Computed values

formula  symmetry  system  measured  method  result
ZnCdSeTe  P3m1  -  -  GW (G0W0@PBE)  calculated band gap 1.45 eV
MgZnO2  Cm  -  -  vdW-DF-cx  hole mass (harmonic mean over directions) 0.854 m_e
MoSb2  Pnnm  (001)-plane biaxial strain: +1.6%  -  SCAN  calculated band gap 0.00 eV
NiFe  C2/m  (100)-plane biaxial strain: -0.75%  unstrained NiFe (alloy, Fm-3m): ordered moment 2.6 μB (for Fe, neutron diffuse scattering)  DFT (PBEsol)  density of states within about 0.2 eV of the Fermi level 0.870 states/eV per atom; mean Fermi velocity 3.028 10⁵ m/s; spin polarisation near the Fermi level -61.57 %; largest spin moment on one atom 2.645 μB
VPO5  C2/m  under +4.5% shear between [010] and [100]  -  WC  calculated smallest direct gap 2.012 eV
LiCuMn4S8  F-43m  using the LiCuTi4S8 cell parameters  -  DFT (PBEsol)  magnetic moment 0.73 μB per atom
ZrNCl  -  isolated sheet, biaxial in-plane strain ε = -1.2%  -  WC  ionization energy 6.22 eV
SrNiSnH  P4/nmm  (100)-plane biaxial strain: +2.4%  -  vdW-DF2  calculated band gap 0.00 eV
SnZrGe2Si2N8  Pm  (010)-plane biaxial strain: +3%  -  PET-OMAD-S (machine-learned potential)  volume 13.7 Å³ per atom
ordered Cd0.5Zn0.5O  P-4m2  (001)-plane biaxial strain: +2.4%  -  DFT (PBEsol)  energy relative to the unstrained cell 2.962 meV/atom; mean in-plane stress, positive in tension 1.434 GPa
AlB5P6  Amm2  0.5 GPa  -  r²SCAN+rVV10  density of states within about 0.4 eV of the Fermi level 0.040 states/eV per atom
SnSi6Ge7  R3  -  -  GFN1-xTB (tight binding)  lowest optical phonon at the zone centre (negative if imaginary) 67.00 cm⁻¹